Calculated properties

When CdI2-type FeBr2 (P-3m1) (on the lattice of CoBr2) is calculated with LDA, the calculated electronic band gap is 0.00 eV. We ran LDA on D8m W5Si3 and found that its volume is 14.0 Å³/atom. We ran GGA-PBE on MnFeAl2 (P4/mmm) (-1.5% uniaxial strain along [100], other dimensions held) and found that its magnetic moment is 0.61 μB/atom. In experiments on unstrained MnFeAl2 (alloy, Pm-3m), the saturation moment per atom is 0.44 μB (2 K, SQUID). When a sheet of Hf4SeS3Te4 (+1% biaxial strain in its plane) is calculated with GGA-PBEsol, the E_strained − E_unstrained is 1.744 meV/atom and the average in-plane stress (tensile positive) is 0.767 N/m.